First-principles data

compound  space group  case  lab value  functional  result
tetragonal spinel Mn$_2$MgO$_4$  -  -  Mn2MgO4 (tetragonal spinel, I41/amd): bulk modulus 156 GPa (high-pressure synchrotron powder XRD)  r2SCAN  K$_0$ 144 GPa
Y$_2$Ge$_2$O$_7$  P2$_1$/m, #11  -  -  r2SCAN  theoretical density 4.79 g/cm³; E$_{compound}$ − E$_{competing}$ phases 43 meV per atom; cohesive energy E$_c$ 6.07 eV per atom
Nb$_3$ZrO$_6$  R$\bar{3}$, #148  -  -  r2SCAN  net magnetization 0.00 μB per atom
W$_2$GaNiO$_8$  Pc, #7  -  -  r2SCAN+U  phonon mean free path at 50% cumulative lattice thermal conductivity at 300 K (BTE, r2SCAN+U) 44.8 nm; 4-phonon to total scattering rate ratio τ$_{4ph}$⁻¹/τ$_{tot}$⁻¹ for heat-carrying modes (phonon BTE, r2SCAN+U, 300 K) 4.1 %
ordered Mg$_{0.5}$Hg$_{0.5}$Te$_{0.5}$Se$_{0.5}$  R3m, #160  -  -  r2SCAN+rVV10  a-axis lattice thermal conductivity at 300 K (r2SCAN, phonon BTE) 1.93 W/(m K); κ$_{lat}$,b (300 K, BTE, r2SCAN) 1.93 W/(m K); c-axis lattice thermal conductivity at 300 K from the Boltzmann transport equation with r2SCAN 0.91 W/(m K); phonon MFP at 50% of cumulative κ$_L$ at 300 K from the Boltzmann transport equation with r2SCAN 10.9 nm; isotopically pure average lattice thermal conductivity at 300 K (r2SCAN, BTE) 1.62 W/(m K); 4ph scattering rate Γ$_{4ph}$ normalised by the total rate for heat-carrying modes at 300 K (BTE with r2SCAN force constants) 36.0 %
Ni$_3$Mo(001) surface  Pmmn, #59  non-spin-polarized  -  r2SCAN  surface energy γ 2.39 J/m^2
Ba3V2O8  R-3m  temperature: 300, mass of: V, mass: 74.9  -  Boltzmann equation in r2SCAN, with V's mass set to 74.9  directionally averaged κ$_L$ at 300 K from the r2SCAN phonon BTE with one element's mass altered 1.01 W/(m K); largest principal value of the r2SCAN BTE lattice thermal conductivity tensor at 300 K with the mass of one element artificially altered 1.07 W/(m K); minimum over directions of the lattice thermal conductivity κ$_l$ at 300 K from r2SCAN Boltzmann transport with mass substitution on one element 0.98 W/(m K); κ$_{lat}$ anisotropy ratio (max/min) at 300 K from the r2SCAN phonon BTE with mass substitution on a single element 1.10; r2SCAN BTE isotope-pure κ$_{ph}$ at T = 300 K, averaged over directions, with one element assigned a different mass 1.01 W/(m K); mean relative phonon linewidth at 300 K (BTE, r2SCAN, one element's mass changed) 7.80 %
BiMnO3  Pnma  -  -  r2SCAN+rVV10  ΔE$_f$ -1.74 eV per atom
Fe3Co7  P4/mmm  -  -  r2SCAN+rVV10  ΔE$_f$ -0.13 eV per atom
Cu$_3$Th  Cmcm, #63  -  -  vdW-DF-cx  mean atomic volume 16.7 Å³ per atom
Zr4NiZn  I422  -  -  PBEsol  300 K nanowire resistivity for a square cross section 8 nm on a side 96.7 uOhm cm
RuY$_2$O$_6$  P2$_1$/c, #14  -  -  r2SCAN  elastic shear modulus 46 GPa; Young modulus 116 GPa
Zr3ZnN  Cmcm  -  -  phonons alone in r2SCAN, at 300 K  r2SCAN electron mean free path at 300 K 3.4 nm
Sc$_6$Sb$_5$Te  C2/m, #12  -  -  r2SCAN+rVV10  theoretical density 5.54 g/cm³; E$_{compound}$ − E$_{competing}$ phases -3 meV per atom; cohesive energy E$_c$ 4.67 eV per atom; total density of states (TDOS) at E$_F$ 0.23 per eV per atom
Y6In3O2  I4/mmm  -  -  r2SCAN  K$_0$ 70 GPa
Cu$_5$Ge$_2$  Cmcm, #63  -  -  r2SCAN, for the best-conducting or the mean polarisation  lowest plasmon excitation energy (polarization-averaged or polarized along the best-conducting direction) 16.32 eV